r2SCAN run on MnPt15In4 (space group P4/mmm) finished: calculated band gap = 0.00 eV
r2SCAN run on SrPd4P2 (space group Cmmm) finished: colour CIELAB (L*) = 76, colour CIELAB (a*) = 1, colour CIELAB (b*) = 6, colour CIELAB (C*) = 6
r2SCAN run on Hf2Au3 (space group P4/nmm) finished: interband ε2 (0.5 eV) = 33, interband ε2 (0.75 eV) = 34, interband ε2 (1 eV) = 20, interband ε2 (1.25 eV) = 18, interband ε2 (1.5 eV) = 21, interband ε2 (2 eV) = 17
r2SCAN run on LiH2C5O4 (space group P-1) finished: shear modulus = 11.4 GPa, Young's modulus = 28.4 GPa, Poisson ratio = 0.25, density = 1.76 g/cm³, hydrostatic bulk modulus = 11.9 GPa, universal anisotropy index = 5.9
r2SCAN run on Sr3PuN4 (space group Fmm2) finished: mean electron mass = 2.90 electron masses
r2SCAN run on MgIn2Sn3 (space group Cmmm) finished: interband ε2 (0.5 eV) = 87, interband ε2 (0.75 eV) = 49, interband ε2 (1 eV) = 55, interband ε2 (1.25 eV) = 56, interband ε2 (1.5 eV) = 52, interband ε2 (2 eV) = 28
r2SCAN+U run on RaSrCo2O6 (space group Amm2) finished: net moment = 0.00 μB per atom
r2SCAN+U run on KNiRhF6 (space group Imma) finished: electron density of states mass = 8.4 m_e, effective density of conduction states at 300 K = 6.1e+20 per cm³, distance to the next conduction band of its spin = 0.69 eV, hole mass = 6.2 m_e, hole density of states mass = 10 m_e, effective density of valence states at 300 K = 8.5e+20 per cm³
r2SCAN run on Sr5Pt2Au (space group I4/mcm) finished: colour CIELAB (L*) = 78, colour CIELAB (a*) = -2, colour CIELAB (b*) = 10, colour CIELAB (C*) = 10
r2SCAN+rVV10 run on empressite (AgTe) finished: volume = 25.9 Å³ per atom [expt.: volume = 25.74 Å³/atom (diffraction)]
r2SCAN+rVV10 run on LaPSe4 (space group P2_1/m) finished: hole mass (along b) = 0.85 m_e, hole mass (at 15° from [10−1]) = 1.9 m_e, hole mass (at 19° from [101]) = 18 m_e
r2SCAN+rVV10 run on Na3DyI6 (space group C2) finished: hole mass (at 3° from the normal to the ab plane) = 0.94 m_e, hole mass (at 3° from a) = 2.4 m_e, hole mass (along b) = 3.3 m_e